First-principles data

Li3LaAs2 (P-3m1) by WC → onset of strong absorption (10 per μm) 1.137 eV, reflectance at 589 nm 40.44 %, refractive index at 589 nm 3.846, extinction coefficient at 589 nm 1.531, refractive index at 193 nm 1.052, extinction coefficient at 193 nm 2.200
Zr2SiGeO8 (Pmma) by SevenNet-0 (machine-learned potential) → volume 11 Å³ per atom
InAl3PSb3 (Pmm2) by SOGGA11 → theoretical band gap 0.3 eV
TiVMn2S8 (P-1), P-1 order with 33% unlike pairs by hybrid DFT (HSE06) → magnetic moment 0.6 μB per atom
paratellurite (TeO2), +2% uniaxial strain along [001], other dimensions held by DFT (PBEsol) → theoretical smallest direct gap 2.876 eV; vs expt.: unstrained TeO2 (alpha-TeO2 (paratellurite), P41212): smallest direct gap = 3.79 eV (powder, diffuse reflectance spectroscopy)
InAl3As2P2 (P3m1) by rMS-RPBEl → volume 23 Å³ per atom
Fe2Rh3Ge (P-3m1) by DFT (PBEsol) → volume 13 Å³ per atom
PbB2SnO6 (R-3) by MACE-MPA-0 (machine-learned potential) → elastic constant C44 39.52 GPa, Poisson's ratio (Hill average) 0.314, longitudinal speed of sound in a polycrystal 5.402 km/s, transverse speed of sound in a polycrystal 2.811 km/s, elastic Debye temperature 403.1 K
NbTe2 (P-6m2), -2% uniaxial strain along [1-100] by r2SCAN+D3(BJ) → theoretical band gap 0.0 eV; vs expt.: unstrained NbTe2 (C2/m): band gap = 0 eV (a metal, no gap)
CsKMg2BiSb (Aem2) by PET-MAD-S 1.6 (machine-learned potential) → volume 35 Å³ per atom
BaLa2FeS5 (I4/mcm), spins alternating (101) planes by DFT (r2SCAN) → largest spin moment on one atom 3.265 μB, energy relative to the ferromagnetic start 84.47 meV per Fe atom
Ti4CoCu8Al3 (P4/mmm), at 16 GPa by MS-B86bl → density of states within about 0.4 eV of the Fermi level 0.540 states/eV per atom, spin polarisation near the Fermi level 3.34 %, largest spin moment on one atom 1.568 μB
La2RuAlO6 (R-3) by MACE-MPA-0 (machine-learned potential) → shear modulus (Hill average) 53.66 GPa, Young's modulus (Hill average) 146.0 GPa, elastic constant C11 254.4 GPa, elastic constant C12 152.2 GPa, elastic constant C13 132.5 GPa, elastic constant C33 234.0 GPa
CdInGaGeN4 (I-4) by hybrid DFT (HSE06) → theoretical smallest direct gap 1.794 eV, hole mass (harmonic mean over directions) 0.369 m_e
Cr6Al2GaB6 (C2/m) by DFT (r2SCAN) → lattice constant a 6.531 Å, lattice constant b 10.98 Å, lattice constant c 4.125 Å, density 5.932 g/cm³, mean distance to the nearest neighbour 2.011 Å, β of the conventional cell 108.7 °
YRu4Si6 (I-42m), -3% uniaxial strain along [110] by MACE-MPA-0 (machine-learned potential) → volume 16 Å³ per atom
K2TlPO4 (Imm2) by MACE-MPA-0 (machine-learned potential) → lowest optical phonon at the zone centre (negative if imaginary) 37.61 cm⁻¹
SrRhIrGe2 (I-4m2), +1.5% biaxial strain in the (110) plane by vdW-DF-cx → density of states within about 0.2 eV of the Fermi level 0.282 states/eV per atom, energy relative to the unstrained cell 5.730 meV/atom, mean in-plane stress, positive in tension 3.108 GPa
InMnVF6 (P312) by optB86b-vdW → largest spin moment on one atom 4.530 μB
BaLuCuFeO5 (P4mm), +0.75% uniaxial strain along [110] by DFT (r2SCAN) (remark: not the ground state) → volume 13 Å³ per atom; vs expt.: unstrained BaLuCuFeO5 (P4mm): volume = 12.58 Å³/atom (diffraction)
K4Ge4As2SbP (Cm) by PET-OMat-S (machine-learned potential) → formation energy -0.3 eV per atom
CsK2AsO4 (I-42m), +1% uniaxial strain along [110], other dimensions held by DFT (PBEsol) → energy relative to the unstrained cell 0.154 meV/atom, uniaxial stress, positive in tension 0.471 GPa
ordered Hf1.5Ti0.5Ru (Amm2) by PBEsol+SOC → theoretical band gap 0.0 eV
C6H8N2 (P21/c), at 6 GPa by r2SCAN+D3(BJ) → lowest optical phonon at the zone centre (negative if imaginary) 103.3 cm⁻¹